Compound & Space group & Case & Functional & Remark & Result & experiment \\
\hline
Ca2PtO4 & Pbam & (100) surface, 14.3 Å film & HSE06 & - & surface energy σ 1.97 J m⁻² & - \\
Nb$_2$ZrHfN$_4$ & P-6m2 & neutral hafnium antisite on the zirconium site, 32-atom cell & r²SCAN & - & mean density of states in a window of roughly ±0.4 eV centred on E$_F$ 0.360 states/eV per atom & - \\
Pb$_8$SSe$_3$Te$_4$ & R-3m & arsenic-on-tellurium substitution (site 1 of 2), 1 in 8 & LDA & - & calculated widest DOS gap near the Fermi level E$_F$ 0.310 eV; calculated E$_{LUMO}$ − E$_{HOMO}$ 0.000 eV & - \\
Sn$_3$PbS$_4$ & Pm & chlorine-on-sulfur substitution (site 3 of 4), 1 in 16 & r2SCAN+rVV10 & - & substitution energy E$_{sub}$ 0.15 eV & - \\
Zn$_2$HgCdTe$_4$ & Pmm2 & neutral vacant zinc site, 32-atom cell, from the pure elements & HSE06 & doubtful: it includes the strain energy of another functional's geometry & E$_f$ 3.11 eV & - \\
CdHgSeTe & R3m & (11-20) surface, 4.5 Å film & r²SCAN & - & E$_{vac}$ − E$_{CBM}$ 3.81 eV & - \\
Zr$_2$Hf(10-10) surface & P6/mmm & 12.9 Å film & rMS-RPBEl & - & mean density of states in a window of roughly ±0.2 eV centred on E$_F$ 1.002 states/eV per atom & - \\
Ru$_2$Mo$_4$NbTi(10-10) surface & R-3m & 6.4 Å film & r²SCAN & - & mean density of states in a window of roughly ±0.2 eV centred on E$_F$ 0.917 states/eV per atom & - \\
Ga$_3$AuBa$_2$Ge$_4$ & P-4m2 & neutral vacant gallium site (5-fold site), 40-atom cell, from the pure elements & rev-vdW-DF2 & doubtful: it includes the strain energy of another functional's geometry & E$_f$ 0.73 eV & - \\
VNbO$_5$ & Pnma & gold-on-vanadium substitution, 1 in 4 & vdW-DF-cx & doubtful & total spin magnetic moment of the cell 0.000 μ_B & - \\
Co2Ga2Ge & P-3m1 & (10-10) surface, 6.8 Å film & PBEsol+DMFT & - & maximum long-time d-shell magnetic moment in the paramagnetic phase 0.364 μ_B; largest equal-time local magnetic moment of any d shell 1.426 μ_B; mass enhancement factor 1.510 & - \\
T′-lanthanum cuprate & I4/mmm & hydrogen-on-oxygen substitution (6-fold site), 1 in 20 & r²SCAN & - & mean density of states in a window of roughly ±0.4 eV centred on E$_F$ 0.109 states/eV per atom & - \\
PbHfO$_3$ (lead hafnate) & R-3 & (10-11) surface plane, 13.9 Å film & BLYP & doubtful: it includes the strain energy of another functional's geometry & surface energy σ 0.75 J m⁻² & - \\
BaSrCdAs2 & Cmc21 & Te substituting for As (6-fold site), 1 in 12 & PBEsol & - & calculated widest DOS gap near the Fermi level E$_F$ 0.633 eV; calculated E$_{LUMO}$ − E$_{HOMO}$ 0.000 eV & - \\
Ga$_3$Ti$_2$ & P4/m & - & r²SCAN & - & mean density of states in a window of roughly ±0.2 eV centred on E$_F$ 0.496 states/eV per atom & - \\
Al$_3$InAs$_2$Sb$_2$(11-20) surface & R3m & 6.4 Å film & HSE06 & - & ionization potential (IP) 5.42 eV & - \\
YScAg4 & Cmmm & (100) surface, 10.2 Å film & PBEsol & - & surface energy σ 1.14 J m⁻² & - \\
TiZrHfN$_3$ & P-6m2 & tantalum-on-hafnium substitution (site 1 of 2), 1 in 8 & r²SCAN & - & a 3.087 angstrom; c lattice constant 16.04 angstrom; average of the 6 shortest interatomic distances from the doping site 2.201 angstrom; relative change in volume per atom -0.442 % & - \\
CrLaS$_3$(010) surface & Pnma & 7.5 Å film & HSE06 & - & surface energy σ 0.86 J m⁻² & - \\
aluminum chloride & - & point defect Sn$_\text{Al}$ in a sheet, 1 in 8 & HSE06 & - & calculated widest DOS gap near the Fermi level E$_F$ 3.326 eV; calculated E$_{LUMO}$ − E$_{HOMO}$ 1.087 eV; total spin magnetic moment of the cell 1 μ_B; maximum site-projected spin moment 0.373 μ_B & - \\
AlGa$_2$Ca & Pnma & - & SevenNet-0 (machine-learned potential) & - & lowest optical phonon frequency at Γ (imaginary shown as negative) 40.45 cm^-1 & - \\
TaCa$_2$Na$_3$O$_6$ & Fddd & - & HSE06 & - & a 6.586 angstrom; b-axis lattice constant 9.493 angstrom; c lattice constant 19.61 angstrom & a = 6.595, b = 9.493, c = 19.64 Å (298 K, diffraction, on the paper's own axes) \\
ordered LiCl$_{0.75}$Br$_{0.25}$ & Pm-3m & silver-on-lithium substitution (next to 6 Cl), 1 in 16 & HSE06 & - & substitution energy E$_{sub}$ 2.76 eV & - \\
CsCl-type ruthenium aluminide & - & palladium-on-ruthenium substitution, 1 in 16 & PBEsol & - & substitution energy E$_{sub}$ -1.04 eV & - \\